{"compound": "rubidium hexachlorotitanate(IV)", "space_group": "P-3m1, No. 164", "method": "r2SCAN", "remark": "without LO-TO splitting", "maximum zone-center phonon frequency (no LO-TO splitting) [1/cm]": 324}
{"compound": "6H-SiC", "space_group": "P63mc", "system": "+1% biaxial strain in the (10-10) plane", "method": "r2SCAN", "remark": "without LO-TO splitting", "maximum zone-center phonon frequency (no LO-TO splitting) [1/cm]": 933, "experiment": "unstrained SiC (3C (zinc blende), F-43m): highest zone-centre phonon = 797.5 cm⁻¹ (292 K, FTIR reflectance)"}
{"compound": "CdZnSeTe", "space_group": "R3m, No. 160", "system": "with the lattice vectors of HgZnSeTe", "method": "PET-OMat-S (machine-learned potential)", "remark": "without LO-TO splitting", "maximum zone-center phonon frequency (no LO-TO splitting) [1/cm]": 169}
{"compound": "TaZrMoS6", "space_group": "P3m1", "method": "r2SCAN+D3(BJ)", "remark": "without LO-TO splitting", "maximum zone-center phonon frequency (no LO-TO splitting) [1/cm]": 433}
{"compound": "ordered YAs₀.₂Sb₀.₈", "space_group": "I4/mmm, No. 139", "method": "PBEsol", "remark": "without LO-TO splitting", "maximum zone-center phonon frequency (no LO-TO splitting) [1/cm]": 196}
{"compound": "La₂Zn₂PSbO₂", "space_group": "P4mm, No. 99", "system": "under uniaxial strain of +3% in the [100] direction", "method": "PBEsol", "remark": "without LO-TO splitting", "maximum zone-center phonon frequency (no LO-TO splitting) [1/cm]": 408}
{"compound": "Ta₆O", "space_group": "C2/m, No. 12", "system": "biaxially strained by -1.2% in the (001) plane", "method": "r2SCAN", "remark": "without LO-TO splitting", "maximum zone-center phonon frequency (no LO-TO splitting) [1/cm]": 650}
{"compound": "β-mercuric sulfide", "space_group": "F-43m, No. 216", "system": "biaxially strained by +2% in the (001) plane", "method": "LDA+SOC", "remark": "without LO-TO splitting", "maximum zone-center phonon frequency (no LO-TO splitting) [1/cm]": 185, "experiment": "HgS (F-43m): highest zone-centre phonon = 177 cm⁻¹ (film, optical spectra)"}
{"compound": "As₂OS₂", "space_group": "P4/nmm, No. 129", "method": "r2SCAN+D3(BJ)", "remark": "without LO-TO splitting", "maximum zone-center phonon frequency (no LO-TO splitting) [1/cm]": 517}
{"compound": "In₄Ga₂Sb₃As₃", "space_group": "P3m1, No. 156", "method": "PBEsol", "remark": "without LO-TO splitting", "maximum zone-center phonon frequency (no LO-TO splitting) [1/cm]": 219}
{"compound": "PbSi₄C₅", "space_group": "I-4, No. 82", "method": "GFN1-xTB (tight binding)", "remark": "without LO-TO splitting", "maximum zone-center phonon frequency (no LO-TO splitting) [1/cm]": 743}
{"compound": "Cd2Zn2S3Se", "space_group": "Cmm2", "system": "+3.6% uniaxial strain along [010]", "method": "r2SCAN", "remark": "without LO-TO splitting", "maximum zone-center phonon frequency (no LO-TO splitting) [1/cm]": 290}
{"compound": "Sc₄TiO₈", "space_group": "C2/m, No. 12", "system": "biaxially strained by +0.75% in the (010) plane", "method": "r2SCAN", "remark": "without LO-TO splitting", "maximum zone-center phonon frequency (no LO-TO splitting) [1/cm]": 708}
{"compound": "niobium(II) oxide", "space_group": "Pm-3m, No. 221", "system": "biaxially strained by +3% in the (110) plane", "method": "SevenNet-0 (machine-learned potential)", "remark": "without LO-TO splitting", "maximum zone-center phonon frequency (no LO-TO splitting) [1/cm]": 382}
{"compound": "Pb₄SnTe₅", "space_group": "C2/m, No. 12", "method": "GFN1-xTB (tight binding)", "remark": "without LO-TO splitting", "maximum zone-center phonon frequency (no LO-TO splitting) [1/cm]": 177}
{"compound": "ordered InSe₀.₂₅S₀.₇₅", "space_group": "Cm, No. 8", "system": "biaxially strained by +1% in the (100) plane, cell otherwise fixed", "method": "HSE06+D3(BJ)", "remark": "without LO-TO splitting", "maximum zone-center phonon frequency (no LO-TO splitting) [1/cm]": 316}
{"compound": "Sr2Ge4Sb3As", "space_group": "Cm", "system": "on the lattice of Sr2Sn4Sb3As", "method": "r2SCAN", "remark": "without LO-TO splitting", "maximum zone-center phonon frequency (no LO-TO splitting) [1/cm]": 174}
{"compound": "BaCaIr2Ge6", "space_group": "Amm2", "method": "r2SCAN", "remark": "without LO-TO splitting", "maximum zone-center phonon frequency (no LO-TO splitting) [1/cm]": 246}
{"compound": "CaMg₃Ge₈", "space_group": "R-3m, No. 166", "method": "MACE-MPA-0 (machine-learned potential)", "remark": "without LO-TO splitting", "maximum zone-center phonon frequency (no LO-TO splitting) [1/cm]": 220}
{"compound": "CS14", "space_group": "R-3m", "system": "at 3 GPa", "method": "rVV10", "remark": "without LO-TO splitting", "maximum zone-center phonon frequency (no LO-TO splitting) [1/cm]": 1484}
{"compound": "Be4S3O", "space_group": "P-43m", "system": "on the lattice of Be4Se3O", "method": "r2SCAN", "remark": "without LO-TO splitting", "maximum zone-center phonon frequency (no LO-TO splitting) [1/cm]": 639}
{"compound": "Ge₆S₂Te₃Se", "space_group": "Cm, No. 8", "method": "PBEsol", "remark": "without LO-TO splitting", "maximum zone-center phonon frequency (no LO-TO splitting) [1/cm]": 228}
{"compound": "Sc6AlN7", "space_group": "Immm", "method": "HSE12s", "remark": "without LO-TO splitting", "maximum zone-center phonon frequency (no LO-TO splitting) [1/cm]": 752}
{"compound": "GeSb₂S₂Te₂", "space_group": "R3m, No. 160", "method": "r2SCAN+rVV10", "remark": "without LO-TO splitting", "maximum zone-center phonon frequency (no LO-TO splitting) [1/cm]": 249}
{"compound": "Mo2VSi6", "space_group": "C222", "method": "PET-OMat-S (machine-learned potential)", "remark": "without LO-TO splitting", "maximum zone-center phonon frequency (no LO-TO splitting) [1/cm]": 434}
{"compound": "Hf₂CrIn", "space_group": "P4/mmm, No. 123", "system": "under uniaxial strain of +2.4% in the [100] direction", "method": "HSE06", "remark": "doubtful: differences from other cells or methods may come from unequal k-meshes, smearings or other settings; without LO-TO splitting", "maximum zone-center phonon frequency (no LO-TO splitting) [1/cm]": 236}
{"compound": "Cu3VS2Te2", "space_group": "Cmm2", "method": "PBEsol", "remark": "without LO-TO splitting", "maximum zone-center phonon frequency (no LO-TO splitting) [1/cm]": 429}
{"compound": "CuAu-type copper indium disulfide", "method": "BEEF-vdW", "remark": "without LO-TO splitting", "maximum zone-center phonon frequency (no LO-TO splitting) [1/cm]": 281, "experiment": "CuInS2 (I-42d): highest zone-centre phonon = 328 cm⁻¹ (infrared spectroscopy)"}
{"compound": "Sr₂ScO₃Cl", "space_group": "P4/nmm, No. 129", "method": "r2SCAN+D3(BJ)-ATM", "remark": "without LO-TO splitting", "maximum zone-center phonon frequency (no LO-TO splitting) [1/cm]": 664}
{"compound": "L12 TaCo3", "space_group": "Pm-3m", "method": "r2SCAN", "remark": "without LO-TO splitting", "maximum zone-center phonon frequency (no LO-TO splitting) [1/cm]": 278}
{"compound": "V₃TaN", "space_group": "Pm-3m, No. 221", "method": "PBEsol", "remark": "without LO-TO splitting", "maximum zone-center phonon frequency (no LO-TO splitting) [1/cm]": 654}
{"compound": "AgZn₂Ga", "space_group": "R3m, No. 160", "method": "LDA", "remark": "without LO-TO splitting", "maximum zone-center phonon frequency (no LO-TO splitting) [1/cm]": 216}